Computed values

formula; space group; theory; remark; result; experimental value
α-BiB3O6; C2; DFT-r2SCAN; -; "band gap pressure coefficient -61.3 meV/GPa; computed V(dE_g/dV) 1.75 eV; K 28.6 GPa"; bulk modulus 38 GPa (high-pressure powder XRD)
CrCuO2; C2/m, #12; r²SCAN+U; -; "band gap pressure coefficient 5.0 meV/GPa; computed V(dE_g/dV) -0.79 eV; computed direct band gap deformation potential ∂Eg,dir/∂ln V -1.93 eV; d(log moment)/d(log volume) 0.25; K 160 GPa"; CrCuO2 (R-3m): bulk modulus 156.7 GPa (powder, high-pressure X-ray diffraction)
Cd4Al6MoO16; I-43m; DFT-r2SCAN; -; "band gap pressure coefficient 38.0 meV/GPa; computed V(dE_g/dV) -3.52 eV; computed direct band gap deformation potential ∂Eg,dir/∂ln V -3.56 eV; K 92.7 GPa"; -
AlCdGd3S7; P63, #173; DFT-r2SCAN; -; "band gap pressure coefficient 16.8 meV/GPa; computed V(dE_g/dV) -0.99 eV; computed direct band gap deformation potential ∂Eg,dir/∂ln V -1.05 eV; d(log moment)/d(log volume) 0.01; K 59.0 GPa"; -
C18H12F4; P-1, #2; r²SCAN+rVV10; -; "band gap pressure coefficient -123 meV/GPa; computed V(dE_g/dV) 1.46 eV; computed direct band gap deformation potential ∂Eg,dir/∂ln V 1.12 eV; K 11.8 GPa"; -
Bi2CaBa3O9; P-3m1, #164; DFT-r2SCAN; -; "band gap pressure coefficient 53.0 meV/GPa; computed V(dE_g/dV) -5.86 eV; computed direct band gap deformation potential ∂Eg,dir/∂ln V -5.00 eV; K 111 GPa"; -
Ba2GeF8; C2/m, #12; DFT-r2SCAN; -; "band gap pressure coefficient 48.1 meV/GPa; computed V(dE_g/dV) -2.25 eV; computed direct band gap deformation potential ∂Eg,dir/∂ln V -2.07 eV; K 46.9 GPa"; -
Tl5KBr6; C2/m, #12; r²SCAN+rVV10; -; "band gap pressure coefficient -149 meV/GPa; computed V(dE_g/dV) 3.16 eV; computed direct band gap deformation potential ∂Eg,dir/∂ln V 2.96 eV; K 21.2 GPa"; -
RuCr3Sr8O16; I422, #97; r²SCAN+U; -; "band gap pressure coefficient -13.1 meV/GPa; computed V(dE_g/dV) 1.78 eV; d(log moment)/d(log volume) 0.50; K 136 GPa"; -
SiS2; I212121, #24; DFT-r2SCAN; -; "band gap pressure coefficient -87.5 meV/GPa; computed V(dE_g/dV) 2.69 eV; computed direct band gap deformation potential ∂Eg,dir/∂ln V 2.63 eV; K 30.8 GPa"; -
ZrAl2Er2Ba5O13; P63/mmc, #194; DFT-r2SCAN; 4f levels left out; "band gap pressure coefficient 8.8 meV/GPa; computed V(dE_g/dV) -1.00 eV; computed direct band gap deformation potential ∂Eg,dir/∂ln V -1.00 eV; K 114 GPa"; -
Na2SO4-III; -; DFT-r2SCAN; -; "band gap pressure coefficient 104 meV/GPa; computed V(dE_g/dV) -5.09 eV; computed direct band gap deformation potential ∂Eg,dir/∂ln V -5.29 eV; K 48.8 GPa"; Na2SO4 (thenardite, Fddd): bulk modulus 43.4 GPa (single crystal, 298 K, adiabatic)
Ag2GeTeO6; R3, #146; DFT-r2SCAN; -; "band gap pressure coefficient 3.8 meV/GPa; computed V(dE_g/dV) -0.43 eV; computed direct band gap deformation potential ∂Eg,dir/∂ln V -0.46 eV; K 113 GPa"; -
LaSb3S6; P21/m, #11; r²SCAN+rVV10; -; "band gap pressure coefficient -93.0 meV/GPa; computed V(dE_g/dV) 2.81 eV; computed direct band gap deformation potential ∂Eg,dir/∂ln V 2.04 eV; K 30.3 GPa"; -
VAs3O9; Cc; r²SCAN+U; -; "band gap pressure coefficient -6.6 meV/GPa; computed V(dE_g/dV) 0.31 eV; computed direct band gap deformation potential ∂Eg,dir/∂ln V 0.21 eV; d(log moment)/d(log volume) 0.03; K 47.7 GPa"; -
Ir5Ta4Sb5; I-4, #82; DFT-r2SCAN; -; "band gap pressure coefficient 1.7 meV/GPa; computed V(dE_g/dV) -0.30 eV; computed direct band gap deformation potential ∂Eg,dir/∂ln V -0.01 eV; K 174 GPa"; -
Nd2SnS5; Pbam; DFT-r2SCAN; 4f levels left out; "band gap pressure coefficient -6.6 meV/GPa; computed V(dE_g/dV) 0.49 eV; computed direct band gap deformation potential ∂Eg,dir/∂ln V -0.52 eV; K 73.5 GPa"; -
Cu2La2O5; P42/m, #84; DFT-r2SCAN; -; "band gap pressure coefficient 1.4 meV/GPa; computed V(dE_g/dV) -0.20 eV; computed direct band gap deformation potential ∂Eg,dir/∂ln V -0.19 eV; d(log moment)/d(log volume) 0.11; K 139 GPa"; -
C24H46Cl2P2Pd; P-1, #2; r²SCAN+rVV10; -; "band gap pressure coefficient 67.6 meV/GPa; computed V(dE_g/dV) -0.85 eV; computed direct band gap deformation potential ∂Eg,dir/∂ln V -0.80 eV; K 12.5 GPa"; -
Tl18ZnNa14K6; Pm-3, #200; DFT-r2SCAN; -; "band gap pressure coefficient -2.2 meV/GPa; computed V(dE_g/dV) 0.04 eV; computed direct band gap deformation potential ∂Eg,dir/∂ln V -0.25 eV; K 19.1 GPa"; -
SrMgFeP2O8; P-1, #2; r²SCAN+U; -; "band gap pressure coefficient -3.0 meV/GPa; computed V(dE_g/dV) 0.26 eV; computed direct band gap deformation potential ∂Eg,dir/∂ln V 0.25 eV; d(log moment)/d(log volume) 0.01; K 86.5 GPa"; -
ReO2; Pbcn; DFT-r2SCAN; -; "band gap pressure coefficient -8.2 meV/GPa; computed V(dE_g/dV) 2.39 eV; computed direct band gap deformation potential ∂Eg,dir/∂ln V 1.61 eV; d(log moment)/d(log volume) 2.71; K 291 GPa"; -
C12H9CdN3O4; P-1; r²SCAN+rVV10; -; "band gap pressure coefficient -43.9 meV/GPa; computed V(dE_g/dV) 0.78 eV; computed direct band gap deformation potential ∂Eg,dir/∂ln V 0.41 eV; K 17.7 GPa"; -
Ag2GaAsSe4; I-4; r²SCAN+rVV10; -; "band gap pressure coefficient 5.0 meV/GPa; computed V(dE_g/dV) -0.28 eV; computed direct band gap deformation potential ∂Eg,dir/∂ln V 2.12 eV; K 55.9 GPa"; -